Computed values

When BaS [P63/mmc] is calculated with GW (G0W0 from PBEsol), the computed direct band gap is 3.704 eV. In the lab, BaS (NaCl type, Fm-3m) shows a smallest direct gap of 3.94 eV (single crystal, 2 K, direct gap at X point).

When a sheet of InGaSeTe (+2.4% biaxial strain in its plane) is calculated with SCAN, the computed direct band gap is 0.820 eV.

When silicon is calculated with GW (G0W0 from PBE), the computed direct band gap is 3.220 eV. Experimentally, it has a smallest direct gap of 3.5 eV (approximate value).

When strontium titanate [R3m] is calculated with r2SCAN, the computed direct band gap is 2.716 eV. In the lab, SrTiO3 (cubic perovskite, Pm-3m) shows a smallest direct gap of 3.75 eV.

We ran HSE06@PBE on zinc-blende aluminum phosphide [F-43m] and found that its computed direct band gap is 4.145 eV. When it is measured, the smallest direct gap is 3.6 eV (298 K).

We ran HSE06 on LuScSi₂O₇ [C2] and found that its computed direct band gap is 6.657 eV.

When Al₃PAs₂ [P3m1] is calculated with GW (G0W0 from PBE), the computed direct band gap is 2.800 eV.

When LiPS₃ [C2/m] is calculated with HSE06, the computed direct band gap is 3.190 eV.

When ordered Mg₀.₅Zn₀.₅O [Cm] (+1.2% axial strain in the [010] direction) is calculated with HSE06@PBE, the computed direct band gap is 3.649 eV. Experimentally, Mg0.5Zn0.5O (alloy, P63mc) has a band gap of 4.5 eV (film).

We ran PW91 on Ba₄GeSeTe₄ [R3m] and found that its computed direct band gap is 0.862 eV.

When Nb2O5 [I4/mmm] is calculated with LDA, the computed direct band gap is 0.986 eV. As measured, Nb2O5 (orthorhombic, Pbam) has a band gap of 3.5 eV.

When sodium bismuth sulfide [R-3m] is calculated with PBE+D3(BJ), the computed direct band gap is 1.563 eV. Measurements on NaBiS2 (alloy, Fm-3m) find a band gap of 1.4 eV (nanostructure, optical absorption).

When CaTiO₂S [P4/mmm] is calculated with PBE, the computed direct band gap is 1.290 eV.

When zinc-blende gallium nitride (biaxial ε_∥ = +2.4%, (110) plane) is calculated with PBE, the computed direct band gap is 1.067 eV. Experimentally, unstrained GaN (zincblende, F-43m) has a band gap of 3.3 eV (0 K).

We ran GW (G0W0 from PBE) on ordered Ga₀.₅Al₀.₅BN₂ [P3m1] and found that its computed direct band gap is 5.290 eV.

When Cd₄AlVO₈ [P2/m] is calculated with LDA, the computed direct band gap is 0.388 eV.

We ran PBE+U on HfTi3O8 [Cmmm] (-1.5% biaxial strain in the (100) plane) and found that its computed direct band gap is 2.385 eV.

We ran HSE06 on ordered Cs₁.₅Rb₀.₅PtCl₆ [P-4m2] (shear strain of +6.75% between the [001] and [100] directions) and found that its computed direct band gap is 3.412 eV.

When Rb₆AuCuO₂ [P-6m2] (in the Cs₆AuCuO₂ lattice) is calculated with r2SCAN0, the computed direct band gap is 2.927 eV.

When Al12Sb3PAs8 [Cm] (+0.5% biaxial strain in the (001) plane) is calculated with PBE0@PBE, the computed direct band gap is 2.760 eV.

When Mg₂CdZn₃O₆ [P3m1] (biaxial ε_∥ = -2.4%, (11-20) plane) is calculated with HSE03, the computed direct band gap is 2.895 eV.

We ran WC on h-scandium nitride (-3% axial strain in the [0001] direction) and found that its computed direct band gap is 1.072 eV. In the lab, unstrained ScN (rock-salt, Fm-3m) shows a smallest direct gap of 2.1 eV.

We ran PBE on ordered MgGe₀.₅Si₀.₅O₃ [R3] and found that its computed direct band gap is 4.545 eV.

We ran SCAN on ordered Hf₀.₅Ti₀.₅O₂ [I-4m2] and found that its computed direct band gap is 2.974 eV.

When ordered In₀.₅Al₀.₅Sb [P-4m2] (under uniaxial strain of +2.4% in the [001] direction, other dimensions fixed) is calculated with GW (G0W0 from LDA), the computed direct band gap is 0.831 eV.

When CsLaCl₄ [R-3m] is calculated with HSE06@PBE (remark: doubtful: the k-points may have missed a band edge, or a crossing of bands), the computed direct band gap is 7.908 eV.

When ordered AlSb₀.₂₅As₀.₅P₀.₂₅ [P-42m] is calculated with PBE+D3, the computed direct band gap is 0.683 eV.

We ran PBE on potassium niobate [Pm-3m] and found that its computed direct band gap is 2.172 eV.

When SnSi₂O₆ [C2] (+1.5% axial strain in the [100] direction) is calculated with PBEsol, the computed direct band gap is 3.521 eV.

When ordered Pb₄CdS₂.₅Te₂.₅ [Cm] (-1% axial strain in the [100] direction) is calculated with HSE06@PBE, the computed direct band gap is 1.354 eV.

When trigonal antimony triiodide (under 2 GPa) is calculated with PBEsol+D3(BJ), the computed direct band gap is 1.878 eV. Measurements on SbI3 (R-3) at ambient pressure find a band gap of 2.2 eV.

When Pb4SnSe3Te2 [Cm] is calculated with HSE06, the computed direct band gap is 0.796 eV.